Calculated properties

According to PBEsol, MgSnSi<sub>2</sub>O<sub>7</sub> (C2, #5) (+1.12% [001]/[010] shear strain) has a theoretical VBM–CBM gap of 3.23 eV.
According to LDA, Hf4SO7 (P1) has a theoretical VBM–CBM gap of 3.17 eV.
At the PBE level, K2FeCoSe4 (C2) (-2.4% biaxial strain in the (001) plane) shows a theoretical VBM–CBM gap of 0.00 eV.
According to WC, a two-dimensional (2D) nanosheet of Nb<sub>3</sub>WS<sub>4</sub>Se<sub>4</sub> (in-plane uniaxial ε = +3%, ⊥ shortest lattice translation, other dimensions kept constant) has a theoretical VBM–CBM gap of 0.00 eV.
According to PBEsol, NaAuCl<sub>2</sub> (Amm2, #38) has a theoretical VBM–CBM gap of 0.00 eV.
According to MS2, TiV2 (Fd-3m) (+1.5% uniaxial strain along [111]) has a theoretical VBM–CBM gap of 0.00 eV.
At the HSE06@PBE level, ordered MoS<sub>1.25</sub>Se<sub>0.75</sub> (P3m1, #156) shows a theoretical VBM–CBM gap of 1.09 eV.
According to r2SCAN, vacancy-ordered double perovskite K<sub>2</sub>TiCl<sub>6</sub> has a theoretical VBM–CBM gap of 2.40 eV.
At the HSE06@PBE level, Al<sub>4</sub>GaP<sub>4</sub>Sb (Cm, #8) (-1.5% equibiaxial strain in (001)) shows a theoretical VBM–CBM gap of 1.18 eV.
At the rVV10 level, ordered W<sub>0.25</sub>Mo<sub>0.75</sub>Te<sub>2</sub> (Pmm2, #25) (-2% equibiaxial strain in (010)) shows a theoretical VBM–CBM gap of 0.69 eV.
According to r2SCAN+rVV10, TaNbCN (Pmm2, #25) (+3% axial strain in the [010] direction) has a theoretical VBM–CBM gap of 0.00 eV.
In experiments on unstrained AlN (wurtzite, P63mc), the band gap is 6.1 eV (single crystal, 1.7 K, optical reflectance plus estimated exciton binding energy). According to GW (G₀W₀@PBE), wurtzite AlN (P6<sub>3</sub>mc, #186) (+1.5% [0001]/[1-100] shear strain) has a theoretical VBM–CBM gap of 5.78 eV.
At the PBE+D3 level, Ga5As4Sb (Cm) shows a theoretical VBM–CBM gap of 0.25 eV.
According to PBE, TiGeO4 (F-43m) (on the lattice of SnGeO4) has a theoretical VBM–CBM gap of 3.64 eV.
According to PBEsol, a two-dimensional (2D) nanosheet of As<sub>2</sub>Se<sub>3</sub> (uniaxial Δa/a<sub>0</sub> = -0.8%, with a the shortest lattice vector) has a theoretical VBM–CBM gap of 1.37 eV.
According to revPBE, CoAu<sub>2</sub>Ag (C2/m, #12) (uniaxially strained by +1.6% along [100], zero transverse strain) has a theoretical VBM–CBM gap of 0.00 eV.